Computed values

CoW₃ in Pm-3n by DFT-PBEsol -> density of states within about 0.2 eV of the Fermi level 1.173 states/eV per atom, spin polarisation near the Fermi level -21.71 %, largest spin moment on one atom 0.869 μB
ordered Sn₀.₂₅Ge₀.₇₅ in Cmcm by revTPSS -> density of states within about 0.2 eV of the Fermi level 0.036 states/eV per atom
Al₃CuNiPt in P3m1 by r²SCAN+rVV10 -> density of states within about 0.2 eV of the Fermi level 0.236 states/eV per atom
TaW₂ in Fd-3m by DFT (r2SCAN) -> density of states within about 0.2 eV of the Fermi level 0.774 states/eV per atom, Drude plasma energy (mean over directions) 4.297 eV, resistivity times mean free path, ρλ (mean over directions) 11.55 10⁻¹⁶ Ω m²
Hf₂SSe₅V in P3m1 by rVV10 -> density of states within about 0.2 eV of the Fermi level 0.286 states/eV per atom, spin polarisation near the Fermi level 74.17 %, shear modulus (Hill average) 21.65 GPa, Young's modulus (Hill average) 54.53 GPa, elastic constant C11 104.4 GPa, elastic constant C12 31.25 GPa
IrTiZr in Imma by hybrid DFT (HSE06) -> density of states within about 0.2 eV of the Fermi level 0.539 states/eV per atom
FeNbPdPt in I-4m2, on the lattice of VFePtPd by mBEEF -> density of states within about 0.2 eV of the Fermi level 0.585 states/eV per atom, mean Fermi velocity 3.293 10⁵ m/s, spin polarisation near the Fermi level -46.21 %, largest spin moment on one atom 2.390 μB
AuGa₃Ni₄ in P4/mmm by r²SCAN+rVV10 -> density of states within about 0.2 eV of the Fermi level 0.545 states/eV per atom
iron monoaluminide in Cmcm by DFT (r2SCAN) -> density of states within about 0.2 eV of the Fermi level 0.432 states/eV per atom, mean Fermi velocity 4.933 10⁵ m/s, spin polarisation near the Fermi level -29.59 %, largest spin moment on one atom 2.369 μB; vs observed: FeAl (Pm-3m): ordered moment = 0 μB (for Fe)
TiS in P63/mmc, -3.6% uniaxial strain along [1-100] by vdW-DF2 -> density of states within about 0.2 eV of the Fermi level 0.709 states/eV per atom, mean Fermi velocity 2.412 10⁵ m/s, energy relative to the unstrained cell 7.283 meV/atom, uniaxial stress, positive in tension -4.596 GPa
MgZr₂ in I4/mmm by LDA+SOC -> density of states within about 0.2 eV of the Fermi level 0.823 states/eV per atom, mean Fermi velocity 3.184 10⁵ m/s
Al₂BPt₆ in Fm-3m by HSEsol+SOC -> density of states within about 0.2 eV of the Fermi level 0.318 states/eV per atom
NbTaW in Imma by DFT (LDA) -> density of states within about 0.2 eV of the Fermi level 0.431 states/eV per atom
FeMn₃Ni₂ in P4/mmm, +3% biaxial strain in the (110) plane by DFT (r2SCAN) -> density of states within about 0.2 eV of the Fermi level 0.468 states/eV per atom, spin polarisation near the Fermi level -35.67 %, largest spin moment on one atom 3.794 μB, energy relative to the unstrained cell 12.35 meV/atom, mean in-plane stress, positive in tension 3.683 GPa
molybdenum monoarsenide in P-6m2, on the lattice of MoP by N12 -> density of states within about 0.2 eV of the Fermi level 0.373 states/eV per atom, mean Fermi velocity 6.315 10⁵ m/s
zinc-blende manganese telluride by DFT-PBEsol -> density of states within about 0.2 eV of the Fermi level 0.603 states/eV per atom, mean Fermi velocity 2.009 10⁵ m/s, spin polarisation near the Fermi level -57.86 %, largest spin moment on one atom 4.402 μB; vs observed: MnTe (NiAs type, P63/mmc): ordered moment = 5 μB (for Mn)
AlRuTi in I4mm, +6.75% shear strain between [110] and [001] by HSE12 -> density of states within about 0.2 eV of the Fermi level 0.112 states/eV per atom, spin polarisation near the Fermi level 99.27 %, largest spin moment on one atom 0.690 μB
HfNi5 in Cmmm, +1.5% biaxial strain in the (100) plane by DFT (r2SCAN) (remark: doubtful: the average over energy may be far from the value at the Fermi level itself, and can even change the other way) -> density of states within about 0.2 eV of the Fermi level 1.004 states/eV per atom
Ta2Zr2MoP5 in P-6m2 by hybrid DFT (HSE06) -> density of states within about 0.2 eV of the Fermi level 0.510 states/eV per atom
Ga₄Sr in I4/mmm by DFT (r2SCAN) -> density of states within about 0.2 eV of the Fermi level 0.189 states/eV per atom
InPd₃ in P6₃/mmc by HSEsol+SOC -> density of states within about 0.2 eV of the Fermi level 0.304 states/eV per atom
Ag2CuAl in P4mm by r²SCAN+rVV10 -> density of states within about 0.2 eV of the Fermi level 0.241 states/eV per atom, mean Fermi velocity 11.16 10⁵ m/s
Ga₂Se₂Te in R-3m, on the lattice of Sb2Se2Te by rVV10 -> density of states within about 0.2 eV of the Fermi level 0.588 states/eV per atom
NbSbV₂ in Ama2, on the lattice of Ti2NbSb by TM -> density of states within about 0.2 eV of the Fermi level 0.695 states/eV per atom